- orthorhombic SrCaMg₄Ga₂Sn₂ (#38): HSE12 density of states within about 0.2 eV of the Fermi energy 0.219 states/eV per atom
- GdFe2 (Fd-3m): mTASK (remark: not the ground state) total magnetic moment per atom 3.73 μB per atom [measured: net moment = 1.31 μB/atom (at 5 K, by SQUID magnetometry, on a polycrystal)]
- monoclinic indium monosulfide (#12): HSE06+D3(BJ) lowest zone-centre optic mode frequency (negative when imaginary) 46.98 cm-1
- hexagonal SrPdAg₄ (#187), -3% (10-10) biaxial strain, out-of-plane dimension fixed: HSE06 calculated band gap Eg 0.00 eV